## RhY6Te2 (space group P31m)
r2SCAN+SOC results
density of states within about 0.4 eV of the Fermi level: 0.946 states/eV per atom

## Pd5ScSi (space group P4/mmm)
HSE06 results
density of states within about 0.4 eV of the Fermi level: 0.151 states/eV per atom

## Sc3C (space group R-3m), neutral carbon monovacancy, 36-site supercell
GGA-PBEsol results
density of states within about 0.4 eV of the Fermi level: 1.238 states/eV per atom

## rock-salt ScSe, substitutional cobalt on the scandium site, 1 of 16 replaced
r²SCAN results
density of states within about 0.4 eV of the Fermi level: 0.546 states/eV per atom

## Zn5NiSc6 (space group Cmmm)
GGA-PBEsol results
density of states within about 0.4 eV of the Fermi level: 0.805 states/eV per atom
shear modulus (Hill average): 45.24 GPa
Young's modulus (Hill average): 116.0 GPa
Poisson's ratio (Hill average): 0.282
longitudinal speed of sound in a polycrystal: 5.360 km/s
transverse speed of sound in a polycrystal: 2.954 km/s

## Al2NiRu2Ti (space group P4mm)
GGA-PBEsol results
density of states within about 0.4 eV of the Fermi level: 0.411 states/eV per atom

## Sn3Pd2Y3 (space group P31m)
r²SCAN results
density of states within about 0.4 eV of the Fermi level: 0.470 states/eV per atom

## V2GaB (space group R3m)
GGA-PBEsol results
density of states within about 0.4 eV of the Fermi level: 0.495 states/eV per atom

## inverse trirutile V2WO6, substitutional silver on the tungsten site, 1 of 4 replaced
r²SCAN results
density of states within about 0.4 eV of the Fermi level: 0.314 states/eV per atom
spin polarisation near the Fermi level: 93.39 %
net spin moment of the cell: 11 μB
largest spin moment on one atom: 1.580 μB

## ZrY14La (space group P4/mmm), neutral lanthanum antisite on the yttrium site (site 4 of 5), 32-site supercell
r2SCAN+SOC results
density of states within about 0.4 eV of the Fermi level: 1.534 states/eV per atom

## Rh5MnSe8 (space group I-4m2)
r²SCAN results
remark: doubtful
density of states within about 0.4 eV of the Fermi level: 0.357 states/eV per atom
spin polarisation near the Fermi level: 12.98 %
largest spin moment on one atom: 4.095 μB

## SnZn2Ru4Ge (space group P4/mmm), neutral zinc antisite on the germanium site, 32-site supercell
GGA-PBEsol results
density of states within about 0.4 eV of the Fermi level: 0.977 states/eV per atom

## Ni3CuIrTa (space group R3m)
r²SCAN results
density of states within about 0.4 eV of the Fermi level: 0.892 states/eV per atom
energy of mixing from TaIrCu4 and TaIrNi4 in the F-43m structure: 13.70 meV/atom

## ZrHfCTe (space group P-3m1)
r²SCAN results
density of states within about 0.4 eV of the Fermi level: 0.248 states/eV per atom

## HfAs (space group R3m), substitutional tantalum on the hafnium site (site 2 of 2), 1 of 14 replaced
HSE06 results
density of states within about 0.4 eV of the Fermi level: 0.301 states/eV per atom

## RuV2 (space group P-3m1)
HSE06 results
remark: doubtful: the average over energy may be far from the value at the Fermi level itself, and can even change the other way
density of states within about 0.4 eV of the Fermi level: 0.391 states/eV per atom

## Ag5CaF8 (space group I-4), substitutional oxygen on the fluorine site (2-fold site), 1 of 16 replaced
GGA-PBEsol results
density of states within about 0.4 eV of the Fermi level: 0.378 states/eV per atom

## Pd9Ca2Sb4 (space group P-3m1)
r²SCAN results
density of states within about 0.4 eV of the Fermi level: 0.451 states/eV per atom

## A15 Nb3Si
OFR2 results
density of states within about 0.4 eV of the Fermi level: 1.085 states/eV per atom

## WPO4F (space group C2/c), neutral F vacancy, 28-atom cell
HSE06 results
density of states within about 0.4 eV of the Fermi level: 0.185 states/eV per atom

## Co3Si (space group P6_3/mmc)
revTPSS results
density of states within about 0.4 eV of the Fermi level: 1.182 states/eV per atom

## Ga2ZrMg (space group P4/mmm)
HSE06 results
density of states within about 0.4 eV of the Fermi level: 0.260 states/eV per atom

## MnNiSTe (space group R3m)
LDA results
density of states within about 0.4 eV of the Fermi level: 0.597 states/eV per atom
spin polarisation near the Fermi level: 29.67 %
largest spin moment on one atom: 3.469 μB

## Co2B (space group I4/mcm)
r2SCAN+rVV10 results
density of states within about 0.4 eV of the Fermi level: 0.647 states/eV per atom
spin polarisation near the Fermi level: -59.91 %
largest spin moment on one atom: 1.445 μB
observed: ordered moment = 0.81 μB (single crystal, for Co, magnetometry)

## GaScMg (space group P31m), substitutional cadmium on the gallium site (next to 6 Mg and 3 Sc), 1 of 9 replaced
r²SCAN results
density of states within about 0.4 eV of the Fermi level: 0.348 states/eV per atom

## MnSnSb2O8 (space group Cmmm)
AM05 results
remark: not the ground state
density of states within about 0.4 eV of the Fermi level: 0.168 states/eV per atom
spin polarisation near the Fermi level: 80.66 %
largest spin moment on one atom: 4.245 μB

## Mo7CrN8 (space group P3m1), F substituting for N (site 4 of 4), 4.17% F
r²SCAN results
density of states within about 0.4 eV of the Fermi level: 0.380 states/eV per atom

## SnFe10Si (space group C2/m)
GGA-PBEsol results
density of states within about 0.4 eV of the Fermi level: 0.967 states/eV per atom
spin polarisation near the Fermi level: -11.64 %
largest spin moment on one atom: 2.338 μB
energy of mixing from Fe5Sn and Fe5Si in the Cmmm structure: 39.66 meV/atom

## Sc4SiTe3 (space group I4/mmm), substitutional selenium on the tellurium site (site 1 of 2), 1 of 15 replaced
GGA-PBEsol results
density of states within about 0.4 eV of the Fermi level: 0.449 states/eV per atom

## Hf6CrSn2 (space group P-62m)
vdW-DF-cx results
density of states within about 0.4 eV of the Fermi level: 0.877 states/eV per atom

## Ga3B2P3Sb2 (space group R3m), substitutional aluminum on the gallium site (next to 3 P), 16.7% Al substitution
MS-B86bl results
density of states within about 0.4 eV of the Fermi level: 0.124 states/eV per atom

## HfNi2Ge2 (space group P4/nmm), neutral nickel monovacancy (4-fold site), 40-site supercell
rev-vdW-DF2 results
density of states within about 0.4 eV of the Fermi level: 0.439 states/eV per atom